Computed values

Compound & Space group & System & Theory & Remark & Result & measured \\
\hline
AgPAsI & Pmm2 & (110) surface, 11.0 Å film & PBEsol & doubtful: the cells may differ in a second way, such as a distortion that only some of them made, so their differences needn't come from the stated change & mean distance to the nearest neighbour 2.475 Å; distance between the film's outermost nuclei 10.34 Å; shortest distance between two atoms 2.187 Å & - \\
alumina (Al2O3) & R3m, no. 160 & neutral oxygen-site vacancy (site 3 of 3), supercell of 35 atoms, under aluminum-rich conditions & PET-OMat-S (machine-learned potential) & - & formation energy 1.68 eV & - \\
alpha-Sr2VO4 & I4/mmm & (001) surface, 18.8 Å film & r2SCAN+rVV10 & - & density of states within about 0.2 eV of the Fermi level 0.313 states/eV per atom; spin polarisation near the Fermi level 96.51 %; largest spin moment on one atom 0.805 μB & - \\
wurtzite cadmium sulfide & P6_3mc, no. 186 & (10-10) surface plane, 10.9 Å thick film & PBE & - & calculated band gap 1.44 eV & bulk CdS (P63mc): band gap = 2.58 eV (at 1.3 K) \\
3R-MoSSe & R3m & sheet, 1 layer & LDA & doubtful & ionization potential 6.25 eV & - \\
Si4VW & C2/m, no. 12 & (100) surface plane, 11.8 Å thick film & MACE-MPA-0 (machine-learned potential) & - & surface energy 1.86 J/m2 & - \\
Hg5S4Se & I-4m2, no. 119 & (100) surface plane, 6.3 Å thick film & WC & - & electron affinity 4.36 eV & - \\
Al5GaSb6 & Pm, no. 6 & neutral antimony-site vacancy (site 3 of 6), 24-atom supercell & PBEsol & - & calculated gap between filled and empty levels 0.000 eV & - \\